1T-SnSe$_2$ by r2SCANh → formation energy from the elements -0.4 eV/atom; vs observed: formation enthalpy -0.4308 eV/atom (298 K)
full-Heusler Pd$_2$MnSn by revPBE → formation energy from the elements -0.4 eV/atom
Ag$_2$Nb(S$_2$)(P$_2$S$_6$) [Pnma] by PBE0 → formation energy from the elements -0.5 eV/atom
EuSe$_2$ [I4/mcm] by vdW-DF2 → net spin moment 2.3 Bohr magnetons per atom; vs observed: saturation moment per atom 2.333 μB (tetragonal, single crystal, in a saturating field, 2 K, isothermal magnetisation)
Cs$_2$Ba$_3$(P$_2$O$_7$)$_2$ [P2$_1$2$_1$2$_1$] by HSE06 → formation energy from the elements -2.7 eV/atom
α-BiNbO$_4$ by r2SCAN+D4 → length of lattice vector a 5.688 Å, unit cell dimension b 11.685 Å, lattice constant c 4.998 Å; vs observed: a = 5.683, b = 11.717, c = 4.985 Å (diffraction, on the paper's own axes)
CoPt$_3$ [Pm-3m] by LAK → Co spin moment 2.37 μ_B, Pt spin moment 0.50 μ_B; vs observed: ordered moment 1.64 μB (L1_2 ordered, for Co, bulk, chemically ordered, polarized neutron scattering), ordered moment 0.26 μB (for Pt, polarized neutron diffraction)
chalcopyrite CdSnP2 [I-42d] by HSE06+D3 → high-frequency dielectric constant ε$_∞$ 9.47; vs observed: electronic permittivity 10 (chalcopyrite)